First-principles data

With r2SCAN+rVV10+SOC, we obtain for a neutral Pt vacancy (site 1 of 4) in Pt4NiCuAl9 (Cm) (45-atom cell) a near-Fermi-level density of states (DOS, window half-width ≈ 0.4 eV) of 0.421 states/eV per atom. Calculations on the neutral point defect V(Zr) in ZrTi3C3N (R3m, #160) (32 atoms per supercell) with TASK yield a near-Fermi-level density of states (DOS, window half-width ≈ 0.4 eV) of 0.170 states/eV per atom. With HSE06, we obtain for Sc4IrCoNi2 (R-3m) (remark: doubtful: it includes the strain energy of another functional's geometry) an E_form of -0.6 eV/atom. With r²SCAN, we obtain for the neutral point defect Cd(i) in Cd2GeSe4 (I-4, #82) (35-site supercell, all Δμ = 0 relative to the elemental phases) an E_form of 1.5 eV. With MS-B86bl, we obtain for CaLa2Ni4Ga2 (C2/m, #12) a near-Fermi-level density of states (DOS, window half-width ≈ 0.2 eV) of 0.620 states/eV per atom. With PET-OMat-S (machine-learned potential), we obtain for ZnAlGaSeTe3 (P1) a cell volume per atom of 30 Å³ per atom. Calculations on the point defect Ag(Ni) (next to 4 Fe, 4 Ni and 4 Zn) in FeNi4Zn3 (P4/mmm, #123) (6.25% Ag doping) with r²SCAN yield a near-Fermi-level density of states (DOS, window half-width ≈ 0.4 eV) of 0.476 states/eV per atom, a spin polarization P close to the Fermi level of -32.68 %, a net spin magnetization integrated over the cell of 14.94 μB and a max. atomic spin moment ms of 3.112 μB. Calculations on a (100)-oriented surface of SrGaN (P4/nmm, #129) (7.5 Å thick film) with r²SCAN yield a near-Fermi-level density of states (DOS, window half-width ≈ 0.2 eV) of 0.285 states/eV per atom. With MN15, we obtain for S substituting for Ga in Ga2Te5 (I4/m) (1 in 8) a theoretical electronic gap between occupied and empty levels of 1.467 eV, a net spin magnetization integrated over the cell of 0.999 μB and a max. atomic spin moment ms of 0.546 μB. With HSE06, we obtain for Al2NP (Cm, #8) a cell volume per atom of 15 Å³ per atom. With PBEsol, we obtain for NiSi (nickel monosilicide) (Pmmn, #59) a cell volume per atom of 11 Å³ per atom. In the lab, NiSi (Pnma) shows a volume of 12.09 Å³/atom (diffraction). With EAM (force field), we obtain for MoCo8 (I4/mmm) a cell volume per atom of 12 Å³ per atom.